O2 Pb1 (Pnma)
functional: SevenNet-0 (machine-learned potential)
average volume per atom: 14.1 A^3/atom
measured: O2 Pb1 (P42/mnm): volume 13.88 Å³/atom (diffraction)

As2 Mg2 O8 Sr1 (R-3)
functional: HSE06
calculated band-gap energy: 5.53 eV

Ga4 Ge1 Sb2 Te1 (I-42m)
functional: LDA
calculated band-gap energy: 0.16 eV

Cu2 Ge1 S3 (Imm2), uniaxial [001] strain of +1.2%
functional: HSE06
strain energy per atom: 0.491 meV per atom
uniaxial stress (tension positive): 0.708 GPa

In1 Rb1 S4 Y2 (P-6m2), -2% (11-20) biaxial strain
functional: HSE06
calculated band-gap energy: 2.23 eV

Ba2 La1 Nb1 O6 (C2/m)
functional: WC
average volume per atom: 16.0 A^3/atom
measured: volume 16.10 Å³/atom (diffraction)

Sc1 Zn3 (Pm-3m)
functional: rev-vdW-DF2
N(E) within ~0.2 eV of EF: 0.816 states/eV per atom
mean Fermi velocity ⟨vF⟩: 4.881 10⁵ m/s

Lu3Cu2AgO6 (C2/m)
functional: PBEsol
ε(0): 11.7

K2 O2 Sr1 (P-3m1)
functional: PBEsol
electron band mass: 0.31 m₀

Au1 Pd2 Sb1 Sn2 (R-3m)
functional: PET-OMAD-S (machine-learned potential)
remark: without LO-TO splitting
maximum zone-center phonon frequency (no LO-TO splitting): 164 cm^-1

ordered In0.25Ga0.75N (R3m)
functional: PBEsol+D3(BJ)
calculated minimum direct band gap: 0.548 eV
measured: In0.25Ga0.75N (alloy, wurtzite, P63mc): band gap 2.71 eV (film, spectroscopic ellipsometry)

Cu5 Ni1 Sn2 (Amm2)
functional: OFR2
remark: doubtful: it includes the strain energy of another functional's geometry
E_form: -0.02 eV per atom

L1₁-ordered PtCu, under an applied pressure of 9 GPa
functional: r2SCAN
average volume per atom: 13.1 A^3/atom

Cu1 Sc1 Si1 Te4 (I-4)
functional: PBEsol
remark: without LO-TO splitting
maximum zone-center phonon frequency (no LO-TO splitting): 344 cm^-1

Al1 Zr2 (I4/mmm), keeping the Ti2Al lattice
functional: revTPSS
N(E) within ~0.2 eV of EF: 0.727 states/eV per atom
mean Fermi velocity ⟨vF⟩: 4.332 10⁵ m/s

Au1 Cu2 Li1 (P4/mmm)
functional: PBEsol
lowest optical-branch frequency at the BZ center (negative for an imaginary mode): 131.6 cm^-1
ρab (phonon-limited, 300 K): 4.087 uOhm cm
phonon-limited electrical resistivity ρc at 300 K: 3.977 uOhm cm
electron-phonon coupling parameter: 0.176
300 K electron mean free path: 25.91 nm